First-principles data

Measurements on FeF3 (R-3c) find a volume of 12.98 Å³/atom (diffraction). PET-OMat-S (machine-learned potential) gives cubic iron(III) fluoride [Pm-3m, cubic] an average volume per atom of 14.9 Å^3/atom.

GFN1-xTB (tight binding) gives ordered WSe0.25S1.75 [Cm, monoclinic] (ε_biax = -2.4% in the (100) plane) (remark: doubtful) an average electron effective mass of 0.64 m0.

DFT (r2SCAN) gives the zirconium tungsten aluminum nitride Zr2WAlN4 [Cm, monoclinic] (remark: doubtful: the average over energy may be far from the value at the Fermi level itself, and can even change the other way) a density of states within about 0.2 eV of the Fermi energy of 0.258 states/eV per atom.

LAK predicts that HAuO2 [Pmn21] (remark: doubtful: the cell's symmetry or starting geometry may have kept it from a lower structure) has a theoretical VBM–CBM gap of 0.00 eV.

r²SCAN+rVV10 predicts that the barium strontium titanium oxide Ba2SrTi3O9 [P-3m1, trigonal] has a heat of formation of -3.50 eV/atom.

SevenNet-0 (machine-learned potential) gives the lead zirconium tin oxide Pb2ZrSnO6 [P4/mmm, tetragonal] (remark: without LO-TO splitting) a highest Γ-point phonon frequency of 718 cm-1.

MACE-MPA-0 (machine-learned potential) gives Ti3CN2 [Immm] an average volume per atom of 9.7 Å^3/atom.

As measured, SiO2 (P3121) has a volume of 12.55 Å³/atom (diffraction). DFT-PBE predicts that low quartz (silica) has an average volume per atom of 13.4 Å^3/atom.

PET-MAD-S 1.6+D3(BJ) (machine-learned potential) gives ordered Ga0.25Al0.75P0.75As0.25 [Cm, monoclinic] (ε_biax = -1% in the (001) plane) an average volume per atom of 20.5 Å^3/atom.

vdW-DF-cx predicts that the palladium platinum cobalt oxide PdPtCo2O4 [C2/m, monoclinic] (ε_biax = -2% in the (010) plane) has a density of states within about 0.2 eV of the Fermi energy of 0.153 states/eV per atom.

DFT-PBEsol gives the strontium iron titanium oxide SrFe2TiO6 [P4/mmm, tetragonal] (remark: doubtful) a net magnetic moment μ of 0.39 μ_B/atom.

HSE06@PBE gives Zr3GeO8 [I-42m] (+0.8% biaxial strain in the (001) plane) a theoretical smallest direct gap of 6.149 eV.

WC predicts that intermetallic IrCoNiAl [F-43m, cubic] has an average volume per atom of 12.1 Å^3/atom.

DFT (LDA) predicts that CsBaClBr2 [P4/mmm, tetragonal] has an average electron effective mass of 0.36 m0.

WC gives Bi3Sb [Cm] (remark: doubtful) a density of states within about 0.2 eV of the Fermi energy of 0.096 states/eV per atom.

PBE+D2 predicts that ordered Ga0.2Al0.8P [Imm2, orthorhombic] (remark: doubtful: it includes the strain energy of another functional's geometry) has a heat of formation of -0.59 eV/atom.

DFT-PBEsol gives intermetallic LaNiGa2 [Cmmm, orthorhombic] an average volume per atom of 19.2 Å^3/atom.

In experiments on PbS (Fm-3m), the smallest direct gap is 0.41 eV (rocksalt, 300 K, direct). GW (G0W0 from PBE) predicts that galena (lead sulfide) has a theoretical smallest direct gap of 0.820 eV.

HSE06@PBE gives a sheet of HfZrSe4 (+0.8% biaxial strain in its plane) an E_vac − E_VBM of 5.99 eV.

DFT (LDA) predicts that Ge2BiSb3Te8 [R3m, rhombohedral] (ε_biax = +1% in the (0001) plane) has a theoretical VBM–CBM gap of 0.00 eV.

Measurements on unstrained PtAl2 (Fm-3m) find a density of 7.963 g/cm³ (X-ray). DFT-PBE gives fluorite-type PtAl2 [Fm-3m] (-1% biaxial strain in the (001) plane) a crystal density of 7.932 g cm⁻³, an average nearest-neighbour interatomic distance of 2.568 angstrom, a minimum distance from Al to its nearest neighbors of 2.568 angstrom, a first-shell Al bond distance (max.) of 2.568 angstrom and a lattice strain perpendicular to the (001) planes of 1.280 %.

Experiment gives unstrained MgSiO3 (enstatite, Pbca) a band gap of 8.8 eV (300 K, normal-incidence specular reflectance). HSE06@PBE gives LiNbO3-type magnesium metasilicate (+1.5% uniaxial strain parallel to [0001]) a theoretical VBM–CBM gap of 6.78 eV.

B3LYP predicts that ordered Sc0.5Al0.5N [P4/mmm, tetragonal] has a theoretical smallest direct gap of 2.289 eV.

DFT (r2SCAN) predicts that Ga3Al3N3As2P [P31m, trigonal] has an average volume per atom of 16.2 Å^3/atom.